First-principles data

With DFT (r2SCAN), we obtain for orthorhombic RuRh2NiAl4 [Amm2, no. 38] a volume of 13 Å³/atom.

With Stillinger-Weber (force field), we obtain for orthorhombic Zn2Cd2STe3 [Cmm2, no. 35] a volume of 29 Å³/atom.

Calculations on orthorhombic In2AlBSb4 [Amm2, no. 38] with DFT (PBEsol) yield a volume of 29 Å³/atom.

With DFT (LDA), we obtain for monoclinic In3Ga4P2As5 [Cm, no. 8] a volume of 24 Å³/atom.

Calculations on Zn4STe3 [Cm] with SevenNet-l3i5 (machine-learned potential) yield a volume of 27 Å³/atom.

Calculations on SrNiAl2 [Cmcm] with PET-OMat-S (machine-learned potential) yield a volume of 21 Å³/atom.

With DFT (r2SCAN), we obtain for tetragonal LaIrPtSi2 [P4/nmm, no. 129] a volume of 18 Å³/atom.

Calculations on orthorhombic NbGeTe4 [Cmc21, no. 36] with r2SCAN+D3(BJ) yield a volume of 28 Å³/atom.

Experimentally, FeSbS (P21/c) has a volume of 16.59 Å³/atom (diffraction). Calculations on gudmundite (FeSbS) with MACE-MPA-0 (machine-learned potential) yield a volume of 17 Å³/atom.

With DFT (r2SCAN), we obtain for rhombohedral Zn8Se4Te3S [R3m, no. 160] a volume of 24 Å³/atom.

With MEAM (force field), we obtain for tetragonal Pt5Al [P4/mmm, no. 123] a volume of 15 Å³/atom.

Calculations on Rh2NiInC [P4/mmm] with DFT (r2SCAN) yield a volume of 13 Å³/atom.